{"compound": "(11-20)-oriented CoIrNi2Sc4 surface", "space_group": "R-3m, no. 166", "system": "d_slab = 6.6 Å", "method": "HSE06", "remark": "doubtful: it includes the strain energy of another functional's geometry", "surface energy [J/m²]": 1.65}
{"compound": "AlO6Sr2Zr", "space_group": "I4/mmm, no. 139", "system": "nitrogen-for-oxygen substitution, site fraction 1/18", "method": "r²SCAN", "unit-cell edge length a [Å]": 5.621, "cell parameter along the c axis [Å]": 7.941, "average distance from the impurity site to the 2 nearest atoms [Å]": 2.072, "volumetric strain based on volume per atom [%]": 0.591}
{"compound": "AuBi2La", "space_group": "P4/nmm, no. 129", "system": "nickel-for-gold substitution, site fraction 1/8", "method": "GGA-PBEsol", "ΔE_sub [eV]": 0.76}
{"compound": "CaGa10Ru4Sr", "space_group": "C2/m, no. 12", "method": "GGA-PBEsol", "remark": "doubtful: the cell and its end members may not have kept one structure", "mixing energy relative to SrRu2Ga5 and CaRu2Ga5 in the Immm structure [meV/atom]": -2.301}
{"compound": "Au3In3S3SeTe2", "space_group": "Cm, no. 8", "method": "r²SCAN", "remark": "doubtful: this method may have relaxed the cell to another structure than the given one", "bulk modulus K [GPa]": 35}
{"compound": "ullmannite-type BiIrTe", "system": "neutral vacancy on the iridium sublattice, 48-atom simulation cell", "method": "TM", "calculated max. energy gap near EF [eV]": 0.281, "calculated energy gap between occupied and unoccupied states [eV]": 0.000}
{"compound": "Au5BiMg", "space_group": "P4/mmm, no. 123", "system": "lithium-for-gold substitution (12-fold site), site fraction 1/20", "method": "GGA-PBEsol", "D(E) averaged from about 0.4 eV below to about 0.4 eV above EF [states/eV per atom]": 0.352}
{"compound": "Al5As2GaSb4", "space_group": "P3m1, no. 156", "system": "magnesium-for-gallium substitution, site fraction 1/4", "method": "MGGAC", "remark": "doubtful: the moment doesn't fit the electron count, so bands are partly filled on this k-mesh", "net μ_spin per cell [μ_B]": 0.692, "largest local spin magnetic moment μ_spin [μ_B]": 0.067}
{"compound": "ZrNb2CN2", "space_group": "P-3m1", "system": "(10-10) surface, 10.9 Å film", "method": "optB88-vdW", "remark": "doubtful: it includes the strain energy of another functional's geometry", "surface energy [J/m²]": 2.61}
{"compound": "BaP4Pd2", "space_group": "I4/mmm, no. 139", "system": "sulfur-for-phosphorus substitution, site fraction 1/16", "method": "WC", "D(E) averaged from about 0.4 eV below to about 0.4 eV above EF [states/eV per atom]": 0.270}
{"compound": "PtSiSm", "space_group": "I41md, no. 109", "method": "SevenNet-0 (machine-learned potential)", "ΔEf [eV per atom]": -1.17}
{"compound": "SrAgVTe3", "space_group": "P21/m", "system": "neutral V vacancy, 24-atom cell, from the pure elements", "method": "r²SCAN", "formation energy [eV]": 2.36}
{"compound": "CoTa2", "space_group": "I4/mcm, no. 140", "method": "GGA-PBEsol", "V/N [Å3/atom]": 15.1, "experiment": "volume = 15.49 Å³/atom (diffraction)"}
{"compound": "BaCd6N6Sr2", "space_group": "P-31m, no. 162", "method": "N12", "mixing energy relative to SrCd2N2 and BaCd2N2 in the P-3m1 structure [meV/atom]": 8.254}
{"compound": "Al4MgSr", "space_group": "P-3m1, no. 164", "system": "cadmium-for-magnesium substitution, site fraction 1/9", "method": "GGA-PBEsol", "remark": "doubtful", "D(E) averaged from about 0.4 eV below to about 0.4 eV above EF [states/eV per atom]": 0.491}
{"compound": "BrHIY", "space_group": "P-6m2, no. 187", "system": "hafnium-for-yttrium substitution (site 2 of 2), site fraction 1/8", "method": "rev-vdW-DF2", "net μ_spin per cell [μ_B]": 0.971, "largest local spin magnetic moment μ_spin [μ_B]": 0.230}
{"compound": "Tb2Fe2CSi2", "space_group": "C2/m", "method": "GGA-PBEsol", "separation of the closest pair of atoms [Å]": 1.765}
{"compound": "Ba4CuAgAu2O8", "space_group": "I4/mmm", "method": "r²SCAN", "ΔEf [eV per atom]": -1.71}
{"compound": "B2Mg2NiRh5", "space_group": "P4/mbm, no. 127", "system": "neutral magnesium antisite on the nickel site, 40-atom cell, chemical potentials of the pure elements", "method": "r²SCAN", "formation energy [eV]": -1.13}
{"compound": "NiAg8In5", "space_group": "Amm2", "system": "Zn substituting for In (site 2 of 5), 10% Zn", "method": "r²SCAN", "remark": "doubtful: the k-mesh, or the interpolation on it, may be too coarse", "unit-cell edge length a [Å]": 4.614, "unit-cell parameter b [Å]": 3.111, "cell parameter along the c axis [Å]": 35.62}
{"compound": "GeSb3Se6", "space_group": "P1, no. 1", "system": "chlorine-for-selenium substitution (next to 1 Ge and 1 Sb), site fraction 1/18", "method": "r2SCAN+D3(BJ)", "remark": "doubtful: the cells may differ in a second way, such as a distortion that only some of them made, so their differences needn't come from the stated change", "D(E) averaged from about 0.4 eV below to about 0.4 eV above EF [states/eV per atom]": 0.402}
{"compound": "Au2Ca3Sb4Zn2", "space_group": "P-3m1, no. 164", "method": "GGA-PBEsol", "D(E) averaged from about 0.4 eV below to about 0.4 eV above EF [states/eV per atom]": 0.127}
{"compound": "Cu3La3Pd", "space_group": "Imm2, no. 44", "system": "neutral copper antisite on the lanthanum site (12-fold site), 35-atom cell, chemical potentials of the pure elements", "method": "AM05", "remark": "doubtful: it includes the strain energy of another functional's geometry", "formation energy [eV]": 3.53}
{"compound": "Ca2N2Zn", "space_group": "I4/mmm, no. 139", "method": "vdW-DF-C09", "V/N [Å3/atom]": 15.7, "experiment": "volume = 16.26 Å³/atom (diffraction)"}
{"compound": "OsRuRh8", "space_group": "P2/m", "method": "r2SCAN+rVV10+SOC", "ΔEf [eV per atom]": 0.01}
{"compound": "C4Hf5N", "space_group": "I4/m, no. 87", "method": "HSE06", "remark": "doubtful: it includes the strain energy of another functional's geometry", "ΔEf [eV per atom]": -1.27}
{"compound": "VSe", "space_group": "Cmcm", "system": "Cu substituting for V, 1 in 16", "method": "r²SCAN", "remark": "doubtful: the moment doesn't fit the electron count, so bands are partly filled on this k-mesh", "net μ_spin per cell [μ_B]": 2.631, "largest local spin magnetic moment μ_spin [μ_B]": 2.497}
{"compound": "BiF5Ni", "space_group": "C2/c, no. 15", "system": "aluminum-for-nickel substitution, site fraction 1/4", "method": "HSE06", "remark": "not the ground state; doubtful: the cell isn't fully relaxed", "calculated max. energy gap near EF [eV]": 4.212, "calculated energy gap between occupied and unoccupied states [eV]": 0.076, "net μ_spin per cell [μ_B]": 5, "largest local spin magnetic moment μ_spin [μ_B]": 1.619}
{"compound": "(11-20)-oriented Ag2Cu3Pt surface", "space_group": "R3m, no. 160", "system": "d_slab = 6.8 Å", "method": "HSE06", "work function Φ [eV]": 4.34}
{"compound": "(11-20)-oriented Co5Ir2 surface", "space_group": "R-3m, no. 166", "system": "d_slab = 6.5 Å", "method": "r²SCAN", "remark": "doubtful: it includes the strain energy of another functional's geometry", "surface energy [J/m²]": 2.50}
{"compound": "La6Sn3O2", "space_group": "I4/mmm", "method": "GGA-PBEsol", "ΔEf [eV per atom]": -1.55}
{"compound": "CuIn5S4Se4", "space_group": "P-42m, no. 111", "method": "r2SCANh", "calculated max. energy gap near EF [eV]": 1.230, "calculated energy gap between occupied and unoccupied states [eV]": 1.230, "experiment": "CuIn5S4Se4 (phase not stated): band gap = 1.3 eV (film, spray pyrolysis)"}